First-principles data

Q: What does GGA-PBEsol give for TiMo4Cr3N8 (P3m1, No. 156) (-1.5% isotropic strain within the (0001) plane)?
A: The near-Fermi-level density of states (DOS, window half-width ≈ 0.4 eV) is 0.513 states/eV per atom, the energy difference ΔE with respect to the unstrained lattice is 9.534 meV/atom and the average in-plane stress (tensile positive) is -11.30 GPa.

Q: What does GGA-PBE give for CuAlCr4S8 (F-43m, No. 216) (at 12 GPa)?
A: The near-Fermi-level density of states (DOS, window half-width ≈ 0.4 eV) is 0.156 states/eV per atom, the degree of spin polarisation around EF is 23.91 % and the largest on-site spin moment is 2.852 μB.
In experiments on CuAlCr4S8 (F-43m) at ambient pressure, the ordered moment is 2.2 μB (for Cr, 2 K, powder neutron diffraction).

Task: estimate the GGA-PBE result for NbTiAl10 (P312).
Answer: near-Fermi-level density of states (DOS, window half-width ≈ 0.4 eV) 0.618 states/eV per atom

Task: estimate the r²SCAN result for RuNiCuAl3 (Cmcm, No. 63).
Answer: near-Fermi-level density of states (DOS, window half-width ≈ 0.4 eV) 0.421 states/eV per atom

Q: What does RPBE give for SnCuO2 (Pm, No. 6)?
A: The near-Fermi-level density of states (DOS, window half-width ≈ 0.4 eV) is 0.381 states/eV per atom.

Task: estimate the SCAN result for TaNb3V2N6 (P3m1).
Answer: near-Fermi-level density of states (DOS, window half-width ≈ 0.4 eV) 0.144 states/eV per atom

Task: estimate the GGA-PBEsol result for Hf2ZrC3 (P2/m, No. 10).
Answer: near-Fermi-level density of states (DOS, window half-width ≈ 0.4 eV) 0.146 states/eV per atom

Task: estimate the GGA-PBE result for CsW2N6 (Fd-3m, No. 227).
Answer: near-Fermi-level density of states (DOS, window half-width ≈ 0.4 eV) 1.013 states/eV per atom

Task: estimate the GGA-PBEsol result for BaFe2S3 (Cmcm, No. 63).
Answer: near-Fermi-level density of states (DOS, window half-width ≈ 0.4 eV) 0.607 states/eV per atom

Task: estimate the WC result for CuAl2-type iron distannide (ISPIN = 1).
Answer: near-Fermi-level density of states (DOS, window half-width ≈ 0.4 eV) 1.155 states/eV per atom

Task: estimate the rev-vdW-DF2 result for NbMo3S7Se (Pm, No. 6) ((001) biaxial strain, ε∥ = +3%, ε⊥ = 0).
Answer: near-Fermi-level density of states (DOS, window half-width ≈ 0.4 eV) 0.300 states/eV per atom, energy difference ΔE with respect to the unstrained lattice 24.03 meV/atom and average in-plane stress (tensile positive) 6.885 GPa

Task: estimate the GGA-PBEsol result for TaWMoAs3 (P-6m2, No. 187).
Answer: near-Fermi-level density of states (DOS, window half-width ≈ 0.4 eV) 0.473 states/eV per atom

Q: What does GGA-PBEsol give for B7N6As (I-4m2)?
A: The near-Fermi-level density of states (DOS, window half-width ≈ 0.4 eV) is 0.067 states/eV per atom.

Task: estimate the DFT-LDA result for PdCrO2 (C2/m, No. 12) (under uniaxial strain of -3% in the [010] direction).
Answer: near-Fermi-level density of states (DOS, window half-width ≈ 0.4 eV) 0.405 states/eV per atom, largest on-site spin moment 1.958 μB, energy difference ΔE with respect to the unstrained lattice 7.792 meV/atom and σ (uniaxial, tension positive) -8.013 GPa
As measured, PdCrO2 (R-3m) has an ordered moment of 2.2 μB (for Cr, at 2 K, by neutron diffraction, on a single crystal).

Q: What does vdW-DF give for RuCo2PdSi8 (P4/mmm, No. 123) (at 8 GPa)?
A: The near-Fermi-level density of states (DOS, window half-width ≈ 0.4 eV) is 0.312 states/eV per atom.

Q: What does r2SCAN+rVV10 give for Hf6CN5 (P-3m1, No. 164) (under uniaxial strain of -1% in the [1-100] direction)?
A: The near-Fermi-level density of states (DOS, window half-width ≈ 0.4 eV) is 0.262 states/eV per atom.

Task: estimate the GGA-PBE result for LaCrGe3 (P63/mmc, No. 194) (ferromagnetically ordered).
Answer: near-Fermi-level density of states (DOS, window half-width ≈ 0.4 eV) 0.404 states/eV per atom, degree of spin polarisation around EF -13.28 % and largest on-site spin moment 1.533 μB
In experiments on LaCrGe3 (P63/mmc), the ordered moment is 1.22 μB (for Cr, by neutron diffraction).

Task: estimate the GGA-PBEsol result for WTiV2O8 (C2/m, No. 12) (under uniaxial strain of +1.5% in the [100] direction).
Answer: near-Fermi-level density of states (DOS, window half-width ≈ 0.4 eV) 0.537 states/eV per atom, degree of spin polarisation around EF 67.35 % and largest on-site spin moment 1.424 μB

Task: estimate the PBE+D3(BJ) result for Pt2TeSe3 (P2/m, No. 10) ((001) biaxial strain, ε∥ = +2%, ε⊥ = 0) (remark: doubtful).
Answer: near-Fermi-level density of states (DOS, window half-width ≈ 0.4 eV) 0.298 states/eV per atom

Task: estimate the r2SCAN+rVV10 result for ZrNbF6 (I4/mmm) (on the lattice of ZrVF6) (remark: doubtful).
Answer: near-Fermi-level density of states (DOS, window half-width ≈ 0.4 eV) 0.773 states/eV per atom

Task: estimate the GFN1-xTB (tight binding) result for NbWMo2S8 (Pmm2, No. 25) (under uniaxial strain of -3% in the [010] direction).
Answer: near-Fermi-level density of states (DOS, window half-width ≈ 0.4 eV) 0.323 states/eV per atom, energy difference ΔE with respect to the unstrained lattice 4.991 meV/atom and σ (uniaxial, tension positive) -3.281 GPa

Task: estimate the GGA-PBEsol result for Hf5ZrC2N4 (P-3m1, No. 164).
Answer: near-Fermi-level density of states (DOS, window half-width ≈ 0.4 eV) 0.262 states/eV per atom

Task: estimate the DFT-LDA result for Ni2Cu3Al (Pm, No. 6) (+1.2% isotropic strain within the (001) plane).
Answer: near-Fermi-level density of states (DOS, window half-width ≈ 0.4 eV) 0.758 states/eV per atom, degree of spin polarisation around EF -30.75 % and largest on-site spin moment 0.399 μB

Task: estimate the GGA-PBE result for Ti8Al4CN3 (P2/m, No. 10) (+1% isotropic strain within the (001) plane) (remark: doubtful: the average over energy may be far from the value at the Fermi level itself, and can even change the other way).
Answer: near-Fermi-level density of states (DOS, window half-width ≈ 0.4 eV) 0.451 states/eV per atom

Q: What does r²SCAN give for VHfTaC3 (P-3m1, No. 164) (P-3m1 ordering, 33% unlike pairs)?
A: The near-Fermi-level density of states (DOS, window half-width ≈ 0.4 eV) is 0.323 states/eV per atom.

Task: estimate the SCAN result for TiTaNbN3 (C2/m, No. 12).
Answer: near-Fermi-level density of states (DOS, window half-width ≈ 0.4 eV) 0.421 states/eV per atom

Task: estimate the GGA-PBE result for Fe3TlTe3 (P63/m, No. 176) (under uniaxial strain of +1.6% in the [0001] direction).
Answer: near-Fermi-level density of states (DOS, window half-width ≈ 0.4 eV) 0.641 states/eV per atom, degree of spin polarisation around EF 36.68 %, largest on-site spin moment 2.184 μB, energy difference ΔE with respect to the unstrained lattice 1.056 meV/atom and σ (uniaxial, tension positive) 1.040 GPa

Task: estimate the r²SCAN result for W2Al5N7 (P-6m2, No. 187) (constrained to the W2Mo5N7 lattice).
Answer: near-Fermi-level density of states (DOS, window half-width ≈ 0.4 eV) 0.090 states/eV per atom

Task: estimate the GGA-PBEsol result for vanadium dioxide (VO2) (Fd-3m, No. 227).
Answer: near-Fermi-level density of states (DOS, window half-width ≈ 0.4 eV) 0.808 states/eV per atom, degree of spin polarisation around EF 12.21 % and largest on-site spin moment 0.108 μB

Task: estimate the GGA-PBEsol result for TiFe2 (C2/m) (remark: not the ground state).
Answer: near-Fermi-level density of states (DOS, window half-width ≈ 0.4 eV) 1.526 states/eV per atom and largest on-site spin moment 1.380 μB
Measurements on TiFe2 (P63/mmc) find an ordered moment of 1.4 μB (for Fe, the largest, on the 6h site, at 4 K).

Q: What does r²SCAN give for manganese antimonide (MnSb) (P63/mmc, No. 194) (hexagonal wurtzite as starting point)?
A: The near-Fermi-level density of states (DOS, window half-width ≈ 0.4 eV) is 0.286 states/eV per atom, the degree of spin polarisation around EF is 46.07 % and the largest on-site spin moment is 3.992 μB.
When MnSb (P63/mmc) is measured, the ordered moment is 3.3 μB (NiAs type, powder, for Mn, 293 K, magnetic form factor extrapolated to zero scattering vector, neutron diffraction).

Task: estimate the GGA-PBE result for thiospinel nickel cobalt sulfide (under uniaxial strain of -3% in the [001] direction).
Answer: near-Fermi-level density of states (DOS, window half-width ≈ 0.4 eV) 0.526 states/eV per atom